Simulation summary

With GGA-PBE, we obtain for an ultrathin sheet of InTe a theoretical band gap of 1.33 eV.

With SevenNet-l3i5+D3(BJ) (machine-learned potential), we obtain for NbScSr<sub>2</sub>O<sub>6</sub> (P4/mmm, tetragonal) a lowest optical phonon at the zone centre (negative if imaginary) of -159.0 cm⁻¹.

Calculations on PdCoFe<sub>2</sub> (Cmmm, orthorhombic) (+2% biaxial strain in the (010) plane) with DFT-LDA yield a density of states within about 0.2 eV of the Fermi level of 0.830 states/eV per atom, a spin polarisation near the Fermi level of -50.23 % and a largest spin moment on one atom of 2.703 μB.

With PBE+D3(BJ), we obtain for Bi<sub>2</sub>Se<sub>3</sub> (Pnma, orthorhombic) (-2.4% biaxial strain in the (010) plane) a longest distance from Se to its first shell of neighbours of 3.092 Å and a strain normal to the (010) plane of 1.916 %.

Calculations on Cd<sub>4</sub>Mg<sub>2</sub>Se<sub>3</sub>Te<sub>3</sub> (P3m1, trigonal) (-1.6% uniaxial strain along [11-20]) with GGA-PBEsol yield a hole mass (harmonic mean over directions) of 0.224 m_e, an energy relative to the unstrained cell of 1.053 meV/atom and a uniaxial stress, positive in tension of -0.649 GPa.

With r²SCAN, we obtain for SnTiS<sub>4</sub> (C2/m, monoclinic) a density of states within about 0.4 eV of the Fermi level of 0.138 states/eV per atom.

With GGA-PBEsol, we obtain for Al<sub>2</sub>GaIn<sub>3</sub>N<sub>6</sub> (P3m1, trigonal) (-1.2% biaxial strain in the (11-20) plane) a volume of 12.9 Å³ per atom.

With GGA-PBEsol, we obtain for cubic SnBaO<sub>3</sub> (Pm-3m, cubic) (+1.5% uniaxial strain along [110], other dimensions held) (remark: without LO-TO splitting) a highest zone-center phonon of 605 cm⁻¹. Experimentally, SnBaO3 (cubic perovskite, Pm-3m) has a highest zone-centre phonon of 723 cm⁻¹ (single crystal, LO3 mode, flux-grown, far-IR spectroscopy).

Calculations on TaRuPb<sub>2</sub>O<sub>6</sub> (Pmm2, orthorhombic) with GGA-PBEsol yield a volume of 12.8 Å³ per atom.

Calculations on Eu2Fe2CoGe5 (Ibam) with PBE+U yield a volume of 17.6 Å³ per atom.

With GGA-PBEsol, we obtain for BAlN<sub>2</sub> (P-4m2, tetragonal) (remark: without LO-TO splitting) a highest zone-center phonon of 939 cm⁻¹.

With PET-OMat-S (machine-learned potential), we obtain for Sn<sub>2</sub>NiCu<sub>2</sub>Ag<sub>3</sub> (Pm, monoclinic) a volume of 16.7 Å³ per atom.

With GFN1-xTB (tight binding), we obtain for SnSi3 (P3m1) (+3.6% uniaxial strain along [1-100]) an energy relative to the unstrained cell of 8.755 meV/atom and a uniaxial stress, positive in tension of 3.274 GPa.

With r²SCAN+rVV10, we obtain for LaTiO2Se (P4/mmm) (remark: doubtful: it includes the strain energy of another functional's geometry) a formation energy of -2.62 eV per atom.

Calculations on Al<sub>4</sub>P<sub>2</sub>AsSb (Pmm2, orthorhombic) (-2% biaxial strain in the (010) plane) with GGA-PBEsol yield a theoretical smallest direct gap of 0.287 eV.

Calculations on Na<sub>4</sub>CTe<sub>6</sub>O (P-62m, hexagonal) with GGA-PBE yield a formation energy of -0.20 eV per atom.

With GGA-PBE, we obtain for TiZrSiGe (Pmm2, orthorhombic) a formation energy of -0.50 eV per atom.

Calculations on 4H-Cu with AM05 yield a volume of 11.2 Å³ per atom. As measured, Cu (Fm-3m) has a volume of 11.81 Å³/atom (diffraction).

With GGA-PBE, we obtain for Hf2SnSiO8 (I-4m2) (remark: doubtful) a hole mass (harmonic mean over directions) of 3.867 m_e.

Calculations on Sn<sub>2</sub>Mn<sub>3</sub>V<sub>3</sub> (P-6m2, hexagonal) (+1.6% biaxial strain in the (0001) plane) with RPBE yield a density of states within about 0.2 eV of the Fermi level of 1.202 states/eV per atom and a largest spin moment on one atom of 0.035 μB.

Calculations on elpasolite-type InAgCs<sub>2</sub>F<sub>6</sub> (-3% uniaxial strain along [001]) with GLLB-SC yield a hole mass (harmonic mean over directions) of 1.836 m_e.

With r²SCAN, we obtain for SnSi<sub>11</sub> (Cm, monoclinic) (at 8 GPa) (remark: doubtful: the gap is so narrow that the bands may be crossed or inverted) a theoretical band gap of 0.08 eV.

With revPBE+D3(BJ), we obtain for an ultrathin sheet of SbInSe<sub>2</sub>Te (+2% biaxial strain in its plane) (remark: doubtful) an electron affinity of 4.95 eV.

Calculations on wurtzite MgSe (P6<sub>3</sub>mc, hexagonal) with SevenNet-0 (machine-learned potential) (remark: without LO-TO splitting) yield a highest zone-center phonon of 281 cm⁻¹.

Calculations on W4S3Se5 (Cm) (+0.75% biaxial strain in the (100) plane) with DFT-LDA (remark: doubtful) yield an electron effective mass of 0.49 electron masses.

With GGA-PBEsol, we obtain for Ba<sub>3</sub>Ge<sub>2</sub> (P4<sub>3</sub>2<sub>1</sub>2, tetragonal) (on the lattice of Ba3Sn2) (remark: doubtful: the gap is so narrow that the bands may be inverted) an electron effective mass of 0.48 electron masses.

Calculations on SnIn<sub>2</sub>CdSb<sub>4</sub> (Cm, monoclinic) with PET-OMAD-S (machine-learned potential) yield a lowest optical phonon at the zone centre (negative if imaginary) of 35.23 cm⁻¹.

With PBE+D3(BJ), we obtain for MoTaS<sub>4</sub> (P-6m2, hexagonal) a volume of 18.0 Å³ per atom.

With PBE+D3(BJ), we obtain for Hf4SSe5Te2 (P3m1) (on the lattice of Pt4SSe5Te2) a mean distance to the nearest neighbour of 2.590 Å and a mean distance from the Hf site to its 6 nearest neighbours of 2.613 Å.

Calculations on Hf<sub>2</sub>ZrBa<sub>3</sub>O<sub>9</sub> (P4/mmm, tetragonal) with MACE-MPA-0 (machine-learned potential) yield a volume of 15.1 Å³ per atom.

With SevenNet-0 (machine-learned potential), we obtain for an ultrathin sheet of GeSb<sub>2</sub>Se<sub>4</sub> (remark: doubtful: it includes the strain energy of another functional's geometry) a formation energy of -0.25 eV per atom.

Calculations on Mg<sub>3</sub>GeO<sub>4</sub> (Cm, monoclinic) with rev-vdW-DF2 yield a volume of 13.6 Å³ per atom.